Computed values

Task: estimate the GGA-PBE result for orthorhombic zirconium titanium molybdenum silicide ZrTiMo$_2$Si$_4$ (Pmm2).
Answer: volume 15.8 Å³/atom

Q: What does GGA-PBEsol give for strontiofluorite (SrF$_2$) (biaxially strained by -1.5% in the (001) plane)?
A: The volume is 15.7 Å³/atom.
As measured, unstrained SrF2 (Fm-3m) has a volume of 15.54 Å³/atom (diffraction).

Task: estimate the LDA result for clausthalite (PbSe) (ε_[111] = -3%, uniaxial).
Answer: volume 26.8 Å³/atom
Experimentally, unstrained PbSe (Fm-3m) has a volume of 28.71 Å³/atom (diffraction).

Q: What does GGA-PBE give for tetragonal intermetallic MnFe$_3$Pd$_2$Ni$_2$ (P4mm)?
A: The volume is 12.9 Å³/atom.

Q: What does LDA give for trigonal intermetallic IrCo$_2$ (P$\bar{3}$m1) (ε_[0001] = +1.2%, uniaxial) (remark: not the ground state)?
A: The volume is 11.6 Å³/atom.

Q: What does r²SCAN give for cubic zirconium vanadium nitride ZrV$_3$N$_4$ (Pm$\bar{3}$m)?
A: The volume is 9.6 Å³/atom.

Q: What does LDA give for rhombohedral TiBaO$_3$?
A: The volume is 12.4 Å³/atom.
As measured, it has a volume of 12.84 Å³/atom (diffraction).

Q: What does GGA-PBEsol give for trigonal titanium tantalum aluminum carbide Ti$_5$TaAl$_2$C$_4$ (P3m1)?
A: The volume is 12.5 Å³/atom.

Task: estimate the PET-OMat-S (machine-learned potential) result for rhombohedral Al$_7$PAs$_6$ (R3m).
Answer: volume 23.1 Å³/atom

Task: estimate the SevenNet-l3i5 (machine-learned potential) result for orthorhombic WGeSi (Amm2) (ε_[010] = +2%, uniaxial).
Answer: volume 14.6 Å³/atom

Q: What does r²SCAN give for cubic intermetallic Au$_3$Sn (Fm$\bar{3}$m)?
A: The volume is 19.3 Å³/atom.

Q: What does GGA-PBEsol give for orthorhombic GaIn$_3$P$_3$Sb (Pmm2)?
A: The volume is 25.9 Å³/atom.

Q: What does MEAM (force field) give for β-Zr (Im-3m)?
A: The volume is 22.9 Å³/atom.
Experiment gives it a volume of 23.72 Å³/atom (diffraction).

Task: estimate the GGA-PBEsol result for Cu3Au3Sn2 (P-6m2).
Answer: volume 16.6 Å³/atom

Q: What does GGA-PBEsol give for tetragonal lead hafnium oxide PbHfO$_3$ (P4mm)?
A: The volume is 14.0 Å³/atom.
In the lab, PbHfO3 (Pbam) shows a volume of 14.12 Å³/atom (diffraction).

Task: estimate the LDA result for Mg4CuO5 (I4/mmm).
Answer: volume 9.2 Å³/atom

Q: What does RPBE give for orthorhombic SiC (Pmma)?
A: The volume is 11.0 Å³/atom.
When SiC (R3m) is measured, the volume is 10.33 Å³/atom (diffraction).

Task: estimate the SCAN result for cubic perovskite SnMgO$_3$.
Answer: volume 12.6 Å³/atom

Task: estimate the MACE-MPA-0 (machine-learned potential) result for nitratine (NaNO$_3$).
Answer: volume 13.3 Å³/atom
When it is measured, the volume is 12.50 Å³/atom (diffraction).

Task: estimate the r²SCAN result for monoclinic Li$_2$CO$_3$ (C2/m).
Answer: volume 8.9 Å³/atom
In the lab, Li2CO3 (C2/c) shows a volume of 9.74 Å³/atom (diffraction).

Q: What does GGA-PBEsol give for monoclinic ordered Ga$_{1.5}$Al$_{0.5}$O$_3$ (Cm) (ε_[010] = -2%, uniaxial)?
A: The volume is 10.3 Å³/atom.

Q: What does LDA give for monoclinic Ti$_2$Zr$_2$Si$_3$Ge (Pm) (biaxially strained by +1.2% in the (100) plane)?
A: The volume is 16.1 Å³/atom.

Task: estimate the r²SCAN result for rhombohedral Pb$_5$Mg$_3$S$_7$Se (R3m) (biaxially strained by +0.8% in the (0001) plane).
Answer: volume 23.7 Å³/atom

Task: estimate the r²SCAN result for tetragonal indium aluminum antimonide In$_5$AlSb$_6$ (P$\bar{4}$m2) (under an applied pressure of 6 GPa).
Answer: volume 30.8 Å³/atom